Calculated properties

S3Zr (Cmcm), at 1.5 GPa; DD-r²SCANH; theoretical smallest valence-to-conduction band gap at the same k-point: 1.974 eV; vs experimental value: S3Zr (ZrSe3 type, P21/m) at ambient pressure: smallest direct gap = 2.57 eV (single crystal, E perpendicular to b, optical absorption)
X2-O5SiY2; CAM-B3LYP; theoretical smallest valence-to-conduction band gap at the same k-point: 9.695 eV; vs experimental value: optical gap = 6.69 eV (8 K)
Ba2O6PbU (Fm-3m); PBEsol; theoretical smallest valence-to-conduction band gap at the same k-point: 1.089 eV
O4Ru (C2/c), at 3 GPa; SCAN; theoretical smallest valence-to-conduction band gap at the same k-point: 2.762 eV
Cd3HgS3Se (Amm2); HSE12s; theoretical smallest valence-to-conduction band gap at the same k-point: 1.513 eV; hole effective mass mh* harmonically averaged over directions: 0.344 mₑ
scheelite O4SrW (I4_1/a), -1.2% biaxial strain in the (110) plane; AM05; theoretical smallest valence-to-conduction band gap at the same k-point: 4.409 eV
Al3In4Sb7 (R3m), R3m order with 14% unlike pairs; r²SCAN; theoretical smallest valence-to-conduction band gap at the same k-point: 0.563 eV
MoO3 (Cmcm), +0.8% biaxial strain in the (100) plane; rev-vdW-DF2 (remark: doubtful: the gap is so narrow that the bands may be crossed or inverted); theoretical smallest valence-to-conduction band gap at the same k-point: 0.905 eV; vs experimental value: MoO3 (orthorhombic alpha-MoO3, Pnma): smallest direct gap = 3.2 eV (nanostructure, diffuse reflectance spectroscopy)
C6F8O4 (P-1), at 6 GPa; TPSSh; theoretical smallest valence-to-conduction band gap at the same k-point: 4.142 eV
SSb4SeTe4, nanosheet; HSE06@PBE; theoretical smallest valence-to-conduction band gap at the same k-point: 1.232 eV
Cd6S2Se3Te (Pm); PBEsol; theoretical smallest valence-to-conduction band gap at the same k-point: 0.313 eV
HgMg2S3 (P3m1); PBE0; theoretical smallest valence-to-conduction band gap at the same k-point: 2.716 eV